We ran r2SCAN meta-GGA on the scandium zirconium magnesium nitride ScZr2MgN [P4/mmm] (remark: without LO-TO splitting) and found that its highest-frequency Γ mode without LO–TO splitting is 515 cm⁻¹.

We ran DFT (PBEsol) on the lithium mercury antimonide Li4HgSb2 [R-3m] and found that its m_h* (harmonic average over directions) is 0.432 m0.

We ran r2SCAN meta-GGA on the hafnium lead oxide HfPbO4 [Pmmm] and found that its G_H is 80.36 GPa, its Hill Young's modulus E_H is 211.0 GPa, its isotropic Poisson ratio (VRH) is 0.313, its aggregate compressional wave velocity V_P is 5.599 km/s and its polycrystalline transverse sound velocity is 2.922 km/s.

When ordered Al0.5Ga0.5Te [Cm] is calculated with rVV10, the bulk modulus K is 25 GPa.

When ordered AlP0.8As0.2 [I-4m2] is calculated with GFN1-xTB (tight binding), the atomic volume is 21 Å³ per atom.

When CaPdRuSi2 [F222] is calculated with rMS-RPBEl, the atomic volume is 17 Å³ per atom.

When ZrPtIn [F-43m] is calculated with DFT (PBEsol), the atomic volume is 21 Å³ per atom.

When Mg2CdZnO4 [Pmmm] is calculated with r²SCAN+rVV10, the m_h* (harmonic average over directions) is 0.794 m0, the G_H is 87.88 GPa, the Hill Young's modulus E_H is 224.9 GPa, the isotropic Poisson ratio (VRH) is 0.280 and the aggregate compressional wave velocity V_P is 7.048 km/s.

When the Ti-Au compound TiAu4 [I4/m] (-0.75% uniaxial strain along [100]) is calculated with r²SCAN+SOC, the near-Fermi-level density of states (DOS, window half-width ≈ 0.2 eV) is 0.626 states/eV per atom.

We ran r2SCAN meta-GGA on CuInGeO4 [I-4] and found that its E_f is -1.4 eV per atom.

We ran r2SCAN meta-GGA on BaSr2ZrAl2O9 [P-3m1] (-0.5% biaxial strain in the (0001) plane) and found that its strain along the (0001) plane normal is 0.360 %.

We ran DFT (PBEsol) on Ca2ThTe3S [Amm2] and found that its E_f is -1.6 eV per atom.

When Co10TiAl [Imm2] is calculated with DFT (PBEsol), the near-Fermi-level density of states (DOS, window half-width ≈ 0.4 eV) is 1.189 states/eV per atom, the spin polarization around the Fermi energy is -41.44 %, the G_H is 91.95 GPa, the Hill Young's modulus E_H is 242.0 GPa, the highest Γ-point phonon frequency of the simulation cell is 366.0 cm⁻¹ and the largest on-site spin moment is 1.325 μB.

Experiment gives unstrained CaWO4 (I41/a) a volume of 13.04 Å³/atom (298 K, diffraction). When CaWO4 [I41/a] (-1% uniaxial strain along [001]) is calculated with r2SCAN meta-GGA, the atomic volume is 13 Å³ per atom.

Experiment gives CdS (ZnS type) a formation enthalpy of -162 kJ/mol, or -0.84 eV/atom. When the cadmium sulfide CdS [R3m] is calculated with DFT-LDA (remark: doubtful: it includes the strain energy of another functional's geometry), the E_f is -0.7 eV per atom.

When the hafnium tantalum germanide HfTaGe [Ima2] is calculated with DFT (PBEsol), the bulk modulus K is 176 GPa.

When ordered RbLiSe0.5Te0.5 [P4mm] is calculated with HSE06 hybrid DFT, the E_f is -1.2 eV per atom.

We ran DFT-LDA on half-Heusler TiIrAs [F-43m] and found that its atomic volume is 17 Å³ per atom.

When ordered Sc0.25Ga0.5Al0.25N [P2/m] is calculated with r2SCAN meta-GGA, the G_H is 145.9 GPa, the Hill Young's modulus E_H is 363.6 GPa, the isotropic Poisson ratio (VRH) is 0.246, the aggregate compressional wave velocity V_P is 8.692 km/s and the polycrystalline transverse sound velocity is 5.044 km/s.

We ran HSE06 hybrid DFT on the rubidium tantalum fluoride RbTaF6 [Fm-3m] and found that its computed lowest direct bandgap is 8.711 eV.

We ran PET-MAD-S 1.6 (machine-learned potential) on MgScB4 [Pmmm] (1 + 1 superlattice) and found that its E_f is -0.6 eV per atom.

We ran DFT (PBEsol) on ordered AlAs0.25Sb0.75 [P-4m2] and found that its E_f is -0.2 eV per atom.

Measurements on unstrained HfSe2 (CdI2 type, P-3m1) find a = 3.748 Å. Measurements on unstrained HfSe2 (P-3m1) find a density of 7.46 g/cm³. We ran r²SCAN+D3(BJ) on 1T-HfSe2 [P-3m1] (+1% uniaxial strain along [0001]) and found that its a is 3.742 Å, its unit-cell parameter c is 6.261 Å, its mass density is 7.358 g/cm3, its mean NN distance is 2.663 Å, its shortest Hf–X distance (X in the first shell) is 2.663 Å and its longest Hf–X distance (X = first-shell neighbor) is 2.663 Å.

When MgGeF4 [Amm2] is calculated with r2SCAN meta-GGA, the electron band mass is 0.51 m0.